Calculated properties

When CuRu3 in P4/mmm is calculated with GGA-PBE (remark: without LO-TO splitting), the highest-frequency Γ mode without LO–TO splitting is 229 cm-1.
We ran LDA on sphalerite (ZnS) (under 10 GPa) (remark: without LO-TO splitting) and found that its highest-frequency Γ mode without LO–TO splitting is 342 cm-1. Measurements on ZnS (F-43m) at ambient pressure find a highest zone-centre phonon of 276.9 cm⁻¹ (inelastic neutron scattering at room temperature).
We ran GGA-PBEsol on RbSnAs in P6_3mc (remark: without LO-TO splitting) and found that its highest-frequency Γ mode without LO–TO splitting is 211 cm-1.
When Co2HfSi2 in I4/mmm is calculated with GGA-PBEsol (remark: without LO-TO splitting), the highest-frequency Γ mode without LO–TO splitting is 535 cm-1.
We ran r²SCAN on TiVC2 in P4/mmm (remark: without LO-TO splitting) and found that its highest-frequency Γ mode without LO–TO splitting is 683 cm-1.
We ran GGA-PBEsol on half-Heusler LiZnAs in F-43m (at 12 GPa) (remark: without LO-TO splitting) and found that its highest-frequency Γ mode without LO–TO splitting is 416 cm-1.
When Sc3PbC in Pm-3m is calculated with PET-OMAD-S (machine-learned potential) (remark: without LO-TO splitting), the highest-frequency Γ mode without LO–TO splitting is 489 cm-1.
We ran GGA-PBEsol on B1 PbTe (+2.25% (001) biaxial strain) (remark: without LO-TO splitting) and found that its highest-frequency Γ mode without LO–TO splitting is 46 cm-1. As measured, unstrained PbTe (rocksalt, Fm-3m) has a highest zone-centre phonon of 31.46 cm⁻¹ (296 K, inelastic neutron scattering).
When Sc2C in P-3m1 is calculated with PET-OMAD-S (machine-learned potential) (remark: without LO-TO splitting), the highest-frequency Γ mode without LO–TO splitting is 481 cm-1.
We ran r²SCAN on IrCuAl3 in P3m1 (remark: without LO-TO splitting) and found that its highest-frequency Γ mode without LO–TO splitting is 380 cm-1.
We ran PET-OMat-S (machine-learned potential) on WGeSi in P4/nmm (remark: without LO-TO splitting) and found that its highest-frequency Γ mode without LO–TO splitting is 386 cm-1.
When CdGeN2 in R-3m is calculated with PET-MAD-S 1.6 (machine-learned potential) (remark: without LO-TO splitting), the highest-frequency Γ mode without LO–TO splitting is 640 cm-1.
When CdHgTe2 in P3m1 is calculated with GGA-PBEsol (remark: without LO-TO splitting), the highest-frequency Γ mode without LO–TO splitting is 144 cm-1.
When SrGaSnH in P3m1 is calculated with PET-OMAD-S (machine-learned potential) (remark: without LO-TO splitting), the highest-frequency Γ mode without LO–TO splitting is 1168 cm-1.
We ran PET-OMat-S (machine-learned potential) on B2 TiRu in Pm-3m (+1% (110) biaxial strain) (remark: without LO-TO splitting) and found that its highest-frequency Γ mode without LO–TO splitting is 212 cm-1.
We ran LDA on AlB2-type ScB2 (remark: doubtful; without LO-TO splitting) and found that its highest-frequency Γ mode without LO–TO splitting is 785 cm-1.
We ran GGA-PBEsol on rock-salt CdS in Fm-3m (remark: without LO-TO splitting) and found that its highest-frequency Γ mode without LO–TO splitting is 143 cm-1. In experiments on CdS (F-43m), the highest zone-centre phonon is 246 cm⁻¹ (film, 4.1 nm, 100 K, in situ resonant Raman).
When B1 RbBr is calculated with rSCAN (remark: without LO-TO splitting), the highest-frequency Γ mode without LO–TO splitting is 88 cm-1. Experimentally, RbBr (Fm-3m) has a highest zone-centre phonon of 88 cm⁻¹ (film, far-infrared transmission).
We ran PET-OMAD-S (machine-learned potential) on TaIrRh2 in P4/mmm (remark: without LO-TO splitting) and found that its highest-frequency Γ mode without LO–TO splitting is 218 cm-1.
When delta′-NbN (+1% (0001) biaxial strain) is calculated with GGA-PBEsol (remark: without LO-TO splitting), the highest-frequency Γ mode without LO–TO splitting is 652 cm-1.
We ran EDIP (force field) on 2H-SiC in P6_3mc (-2.25% (10-10) biaxial strain) (remark: without LO-TO splitting) and found that its highest-frequency Γ mode without LO–TO splitting is 1109 cm-1. Experimentally, unstrained SiC (3-layer polytype, F-43m) has a highest zone-centre phonon of 795 cm⁻¹ (Raman).
When rock-salt TiN in Fm-3m (under 5 GPa) is calculated with GGA-PBEsol (remark: without LO-TO splitting), the highest-frequency Γ mode without LO–TO splitting is 554 cm-1.
We ran PET-OMAD-S (machine-learned potential) on B32 LiCd (remark: without LO-TO splitting) and found that its highest-frequency Γ mode without LO–TO splitting is 333 cm-1.
We ran GGA-PBEsol on GeSi3 in P-4m2 (strained +3% in shear between [110] and [001]) (remark: without LO-TO splitting) and found that its highest-frequency Γ mode without LO–TO splitting is 486 cm-1. Experiment gives Si0.75Ge0.25 (diamond-type random alloy, Fd-3m) a highest zone-centre phonon of 502 cm⁻¹ (film, 300 K, Raman scattering).
We ran GGA-PBEsol on TiTaW2 in P4mm (remark: without LO-TO splitting) and found that its highest-frequency Γ mode without LO–TO splitting is 281 cm-1.
When MoAl5 in P6_322 is calculated with GGA-PBEsol (remark: without LO-TO splitting), the highest-frequency Γ mode without LO–TO splitting is 410 cm-1.
When C49 HfSi2 is calculated with GGA-PBEsol (remark: without LO-TO splitting), the highest-frequency Γ mode without LO–TO splitting is 447 cm-1.
We ran PET-OMAD-S (machine-learned potential) on HfSiC2 in P3m1 (remark: without LO-TO splitting) and found that its highest-frequency Γ mode without LO–TO splitting is 778 cm-1.
We ran PET-OMat-S (machine-learned potential) on AlB2-type MgB2 in P6/mmm (at 5 GPa) (remark: without LO-TO splitting) and found that its highest-frequency Γ mode without LO–TO splitting is 700 cm-1.
We ran GGA-PBEsol on fluorite-type NbH2 (remark: without LO-TO splitting) and found that its highest-frequency Γ mode without LO–TO splitting is 1299 cm-1.
When rock-salt PbSe in Fm-3m (ε_[001] = +4.5%, uniaxial) is calculated with GGA-PBEsol (remark: without LO-TO splitting), the highest-frequency Γ mode without LO–TO splitting is 55 cm-1. Experiment gives unstrained PbSe (Fm-3m) a zone-centre TO phonon of 44 cm⁻¹ (300 K).
We ran r²SCAN on AlB2-type NbB2 in P6/mmm (-1% (11-20) biaxial strain) (remark: without LO-TO splitting) and found that its highest-frequency Γ mode without LO–TO splitting is 824 cm-1.